Simulation summary

When Mo0.75Re0.25 (alloy, Im-3m) is measured, the electron–phonon coupling constant is 0.742 (by McMillan's formula, McMillan formula). According to linear response in PBEsol, Mo3Re (Fm-3m) has a λ of 1.00.
At the r2SCAN level, rhombohedral perovskite RbGeBr3 shows a density of 3.66 g/cm³, a signed distance to the hull of all other phases (positive above) of 16 meV per atom and a crystal binding energy relative to isolated atoms of 2.91 eV atom⁻¹.
According to r2SCAN+rVV10, Cs2ZnSiTe4 (P2/c) has an E_form of -0.77 eV atom⁻¹.
At the r2SCAN+rVV10 level, PbNb2O6 (P-3) shows an orientation-averaged dn/dp of 10.55 10⁻³ per GPa, a max. stress optical coefficient (SOC) of 13.81 per TPa, a maximum acousto-optic figure of merit M2 for longitudinal waves of 14.22 10⁻¹⁵ s³/kg and a maximum Brillouin figure of merit n⁷p²/(ρv) of 531 10⁻⁹ m² s/kg.
At the r2SCAN+rVV10 level, InRhF6 (R-3) shows a volume of 12.6 Å³/atom.
At the PBEsol level, Si8BAs (P1) (compare: mixture) shows a V0 (PBEsol) of 18.41 Å³/atom and an energy of formation ΔEf (GGA-PBEsol) of -0.003 eV atom⁻¹.
According to r2SCAN, ordered Li2MgGa0.5Al0.5 (P-4m2) has an E_form of -0.18 eV atom⁻¹.
According to r2SCAN, K3Si3B2O10Cl (I-4) has an E_form of -2.72 eV atom⁻¹.
At the r2SCAN level, NaPdIn4 (Pmma) shows an E_form of -0.34 eV atom⁻¹.
At the r2SCAN level, SrSiN2 (P21/c) shows a density of 4.33 g/cm³, a signed distance to the hull of all other phases (positive above) of -90 meV per atom and a crystal binding energy relative to isolated atoms of 5.40 eV atom⁻¹.
According to isotropic Eliashberg theory in PBEsol, KRh6Sb4 (P-6m2) has a Tc (isotropic Migdal–Eliashberg) of 0.0 K.
According to r2SCAN+D4, PSCl (Cm) has an E_form of -0.45 eV atom⁻¹.